1. Sr16SnV7O32 (C2/m): HSEsol (remark: the magnetic order is undecided) net magnetization 0.02 μB per atom
2. MgCd2Te3 (Cc), neutral missing tellurium atom (VTe), tellurium-rich environment: r2SCAN+rVV10 defect formation energy 3.00 eV
3. ScNiSi (Pnma): DFT-r2SCAN ΔHf -0.91 eV/atom
4. Sc2Ta3Ge4 (P2_1/c): DFT-r2SCAN net magnetization 0.00 μB per atom
5. Rb4Zn3F10 (I4/mmm): r2SCAN+rVV10 bulk modulus K 68 GPa
6. Na2GeSe3 (P2_1/c): DFT-HSE06 volume per atom 27.4 A^3/atom
7. Sc3SiN2 (P63/mmc): DFT-r2SCAN degree of elongation of the equilibrium particle shape 1.64, flatness of the equilibrium crystal habit 1, dominant facet family's share of the equilibrium crystal shape (ECS) area 56 %, Wulff-averaged surface energy 1.636 J/m2, formation energy ΔEf for a 5 nm crystallite -1.458 eV/atom, Wadell sphericity of the Wulff polyhedron 0.91
8. Ag3BO3 (silver(I) orthoborate) (R32): DFT-r2SCAN volume per atom 13.4 A^3/atom [experiment: volume 13.59 Å³/atom (diffraction)]